Computed values

compound  symmetry  case  functional  remark  result  observed
trigonal C4 Si2 Ta1 Ti1  No. 156  under biaxial strain of +1.6% in the (11-20) plane, other dimensions fixed  PBE  -  computed band gap 0.00 eV  -
cubic intermetallic Zr3Cu  No. 221  under uniaxial strain of -1.5% in the [111] direction  MEAM (force field)  -  volume 20.1 Å³/atom  -
Cd3MgSn2O8  Pm  -2% biaxial strain in the (100) plane  PBEsol  -  lattice constant a 5.585 Å; lattice constant b 3.108 Å; lattice constant c 9.660 Å; density 7.198 g/cm³; mean distance to the nearest neighbour 2.114 Å; shortest distance from Cd to its first shell of neighbours 2.236 Å  -
orthorhombic As1 P1 Rb2 V1  No. 71  at 4.5 gigapascals  PET-OMat-S (machine-learned potential)  -  volume 25.3 Å³/atom  -
indium nitride (InN)  -  -  PBEsol  -  shear modulus (Hill average) 54.00 GPa; Young's modulus (Hill average) 142.9 GPa; elastic constant C11 214.2 GPa; elastic constant C12 106.2 GPa; elastic constant C13 87.88 GPa; elastic constant C33 222.5 GPa  C12 104 GPa (298 K); InN (P63mc): C11 225 GPa (film, grazing-incidence inelastic x-ray scattering), C13 108 GPa (film, grazing-incidence inelastic x-ray scattering), C33 265 GPa (film, grazing-incidence inelastic x-ray scattering)
trigonal S5 Se3 Sn3 Ti1  No. 156  under uniaxial strain of +1.2% in the [1-100] direction  PBE+D3(BJ)  doubtful: the cells may differ in a second way, such as a distortion that only some of them made, so their differences needn't come from the stated change  energy relative to the unstrained cell 0.956 meV/atom  -
trigonal C2 Si1 Ti1  No. 156  -  AM05  -  computed smallest direct gap 0.686 eV  -
triclinic Ge1 O8 Si2 Sn1  No. 1  under uniaxial strain of -0.8% in the [001] direction  PBE  -  lattice constant a 5.357 Å; lattice constant b 5.584 Å; lattice constant c 7.268 Å; density 2.957 g/cm³; mean distance to the nearest neighbour 1.678 Å; shortest distance from Sn to its first shell of neighbours 1.930 Å  -
Re1 S1 Se1  -  free-standing 2D crystal  revPBE  doubtful  work function 4.08 eV  -
trigonal Cr1 S2 Se2 Ta1  No. 156  -  LDA  -  density of states within about 0.2 eV of the Fermi level 0.516 states/eV per atom  -
rhombohedral Ge1 Si1 Sn2  No. 160  at 1.5 gigapascals  PBEsol0  -  computed band gap 1.19 eV  -
orthorhombic Mg1 Pb2 S1 Se2  No. 71  -  AM05  -  volume 25.8 Å³/atom  -